First-principles data

compound, symmetry, case, theory, remark, result, experiment
A15 V3Ge, Pm-3n, "Mg substituting for Ge, 1 in 8", r2SCAN meta-GGA, -, substitution energy E_sub 3.4 eV, -
CoFe3PtNi3, Cm, -, DFT (PBEsol), -, mean atomic volume 11 Å^3/atom, -
monoclinic Cd2MgO3, Cc, "(010)-oriented surface, 5.2-Å-thick slab", HISS, -, CBM depth below vacuum 3.5 eV, -
monoclinic SnHfSe2Te2, C2/m, "(100)-oriented surface, 6.2-Å-thick slab", HSE06 hybrid DFT, doubtful, workfunction 5.7 eV, -
orthorhombic EuF3, Pnma, "(010)-oriented surface, 10.5-Å-thick slab", DFT (PBEsol), -, average nearest-neighbor distance 2.312 angstrom; geometric slab thickness excluding atomic radii 9.553 angstrom; minimum atomic pair distance r_min 2.269 angstrom, -
rhombohedral AlZnAsS, R3m, "Cd_Al defect, 1-in-16 replacement", r2SCAN meta-GGA, -, "unit cell dimension a 3.934 angstrom; cell parameter along the c axis 19.18 angstrom; ⟨dNN⟩ (dopant site, 4-fold coordination) 2.557 angstrom; volume change per atom 0.703 %", -
trigonal SnIn2Rh2, P-3m1, -, DFT-LDA, doubtful: it includes the strain energy of another functional's geometry, ΔHf -0.4 eV per atom, -
RbScTe2, R-3m, "(11-20) surface, 6.4 Å film", HSE06 hybrid DFT, -, calculated minimum direct band gap 1.698 eV, -
orthorhombic TiTe, Pnma, "(010)-oriented surface, 11.0-Å-thick slab", r²SCAN+rVV10, doubtful: it includes the strain energy of another functional's geometry, specific surface energy 1.1 J/m2, -
monoclinic GaZn2Ag8, C2/m, -, DFT (PBEsol), without LO-TO splitting, highest-frequency Γ mode without LO–TO splitting 171 1/cm, -
tetragonal Ga2Mg, I4/mmm, -, GAM, -, mean atomic volume 19 Å^3/atom, Ga2Mg (P63/mmc): volume 19.01 Å³/atom (diffraction)
monoclinic Ge3Cl8, P21/c, -, r²SCAN+rVV10, -, electron effective mass 1.33 m_e, -